Formula & Space group & expt. & Functional & Remark & Result \\
\hline
LiSm$_3$SiS$_7$ & P6$_3$ & - & hybrid DFT (HSE06) & 4f levels left out & calculated least direct gap 2.93 eV \\
Li$_3$YSb$_2$ & P-3m1 & - & DFT (r2SCAN) & - & density 4.57 g/cm³ \\
MgIrH4 & P4/mmm & - & DFT (r2SCAN) & the magnetic order is undecided & largest atomic moment 0.25 μB; magnetisation 0.11 T; size of the spin polarisation at Fermi level 58 %; lead of parallel spins over the best other order 1.6 meV per magnetic atom \\
LaThB$_2$N$_2$ & C2/m & - & DFT (r2SCAN) & - & formation energy -1.3 eV/atom \\
NbS$_2$Br$_2$ & C2/m & - & r2SCAN+rVV10 & - & calculated band gap 1.6 eV \\
ordered BaCd$_{0.5}$Zn$_{0.5}$ & Fm-3m & - & DFT (PBEsol) & - & logarithmic mean energy of the phonons that couple 7.4 meV; London penetration depth without defects 50 nm; coherence length without defects 1062 nm; product of λ and the phonons' mean square energy 34 meV²; depairing current density without defects 4 MA/cm² \\
InAlSiO$_4$ & Pna2$_1$ & - & an independent-particle absorption spectrum (r2SCAN, shifted to HSE06's gap) & - & birefringence at 589 nm 0.290; refractive index at 589 nm 2.01; calculated height of the onset of absorption above the band gap 0.37 eV \\
K$_2$CrAs & Cmcm & - & r2SCAN+rVV10 & - & net magnetic moment 0.0 μB/atom \\
Ba3(BO3)As & P63/mmc & - & r2SCAN with independent particles and HSE06's gap, where absorption reaches 1 per μm & by direct transitions alone, 0.33 eV above the indirect gap & photon energy at which absorption reaches 1 per μm 2.62 eV \\
MgAl$_2$ & I4/mmm & - & DFT (PBEsol) & - & phonon-limited resistivity at 300 K along the best direction 4.18 μΩ cm; ratio of the highest to the lowest resistivity by direction 1.35; phonon-limited resistivity at 77 K by Ziman's formula 0.57 μΩ cm; rise of the phonon-limited resistivity with temperature at 300 K 0.38 % per K; Drude lifetime of the electrons at 300 K 10.7 fs; plasma energy in PBEsol 10.00 eV \\
Ir$_3$Sn$_7$ & Im-3m & volume = 20.45 Å³/atom (diffraction) & PBEsol, at 300 K with vibrations & - & volume at 300 K with vibrations by PBEsol 20.86 Å³ per atom \\
huntite-type SmAl3(BO3)4 & - & - & DFT (r2SCAN) & - & density 4.25 g/cm³; energy above competing phases -16 meV/atom \\